Simulation summary

As measured, NbC (Fm-3m) has a zone-centre TO phonon of 17 THz, or 567 cm⁻¹ (zone-centre optical mode, TO and LO not distinguished). GGA-PBEsol gives rock-salt NbC (remark: without LO-TO splitting) a highest optical phonon frequency at Γ of 542 cm^-1. When WSe2 (P63/mmc) is measured, a = 3.286 Å (2H) and the density is 9.2 g/cm³ (hexagonal, 298 K). rev-vdW-DF2 predicts that 2H-WSe2 has a lattice parameter a of 3.302 Å, a lattice parameter c of 13.10 Å, a theoretical density of 9.175 g/cm³, an avg. NN distance rNN of 2.546 Å and a shortest W–X distance (X any atom) of 2.546 Å. GGA-PBE predicts that V2Zr3S2Se8 in P3m1, No. 156 has a density of states within about 0.4 eV of the Fermi energy of 0.425 states/eV per atom, a DOS spin polarization near EF of 59.60 % and a maximum site-projected spin moment of 1.574 μB. LAK predicts that Ag2PdO2 in Immm (+0.75% shear strain between [010] and [001]) has an energy relative to the unstrained structure of -0.008 meV/atom and a shear stress τ of 0.142 GPa. PBE+D3(BJ) gives ZrPtS4 in P2/m a shortest Zr–neighbor distance in the first coordination shell of 2.545 Å and a longest Zr bond length in the first coordination shell of 2.555 Å. DFT-LDA predicts that PtRu in P4/mmm, No. 123 (-1.6% (001) biaxial strain) has a density of states within about 0.2 eV of the Fermi energy of 1.267 states/eV per atom, a Fermi-surface average of vF of 5.090 10⁵ m/s and an avg. in-plane stress (+ = tension) of -8.260 GPa. PET-OMat-S (machine-learned potential) predicts that hcp Fe (+2.25% [1-100]/[11-20] shear strain) has an energy relative to the unstrained structure of 2.254 meV/atom and a shear stress τ of 3.123 GPa. When unstrained ScN (Fm-3m) is measured, the volume is 11.46 Å³/atom (diffraction). PW91 predicts that rock-salt ScN in Fm-3m (+3.6% biaxial strain in the (001) plane) has a volume per atom of 12.1 Å3/atom. PET-OMat-S (machine-learned potential) gives CoFeTaSc in P4mm, No. 99 a lowest ω_opt(Γ) (< 0 if imaginary) of 115.4 cm^-1. rev-vdW-DF2 gives ReWSe4 in P-6m2, No. 187 (6 GPa) a computed band-gap energy of 0.00 eV. r2SCAN meta-GGA gives breithauptite (NiSb) in P63/mmc, No. 194 (+2% (0001) biaxial strain) (remark: without LO-TO splitting) a highest optical phonon frequency at Γ of 267 cm^-1. GGA-PBEsol predicts that PtPdTe4 in C2/m (+0.8% biaxial strain in the (001) plane) has a longest Pd bond length in the first coordination shell of 2.711 Å and an out-of-plane strain normal to (001) of -0.796 %. PET-MAD-S 1.6 (machine-learned potential) gives GaZnMg in I-4m2, No. 119 a volume per atom of 21.0 Å3/atom. GGA-PBEsol predicts that Sr2HfTiO6 in Pmm2 has a volume per atom of 13.0 Å3/atom. Measurements on InCuO2 (3-layer polytype, R-3m) find a highest zone-centre phonon of 678 cm⁻¹ (powder, Raman). PET-MAD-S 1.6+D3(BJ) (machine-learned potential) gives 2H-InCuO2 in P63/mmc, No. 194 (remark: without LO-TO splitting) a highest optical phonon frequency at Γ of 723 cm^-1. DFT-LDA gives WMo in Imma a density of states within about 0.2 eV of the Fermi energy of 0.546 states/eV per atom and a Fermi-surface average of vF of 7.310 10⁵ m/s. GGA-PBE gives SnCuAg in I4/mmm, No. 139 (-1.2% strain applied along the [110] axis) a volume per atom of 19.0 Å3/atom. GGA-PBE predicts that Zn5Ge in R32, No. 155 (+1.5% (0001) biaxial strain) has a volume per atom of 17.0 Å3/atom. PBEsol+D3(BJ) predicts that Zn5S3Se2 in R3m, No. 160 (2 GPa) has a hole effective mass (harmonic mean over directions) of 0.361 m0. GGA-PBEsol gives a two-dimensional crystal of Ga2Te2ClI (both in-plane lattice constants changed by +3%) (remark: doubtful) a conduction band minimum below the vacuum level of 4.63 eV. GGA-PBE gives ZnMg7O8 in P2/m, No. 10 (remark: doubtful) a hole effective mass (harmonic mean over directions) of 2.486 m0. PET-OMAD-S (machine-learned potential) gives SrHfO3 in P4/mbm (-1.5% biaxial strain in the (110) plane) (remark: without LO-TO splitting) a highest optical phonon frequency at Γ of 796 cm^-1. PET-OMat-S (machine-learned potential) gives TiNbRu4PtAl3 in Amm2 (remark: without LO-TO splitting) a highest optical phonon frequency at Γ of 334 cm^-1. In the lab, unstrained AlN (P63mc) shows a volume of 10.43 Å³/atom (diffraction). GGA-PBE predicts that wurtzite AlN in P63mc, No. 186 (+0.75% (0001) biaxial strain) has a volume per atom of 10.7 Å3/atom.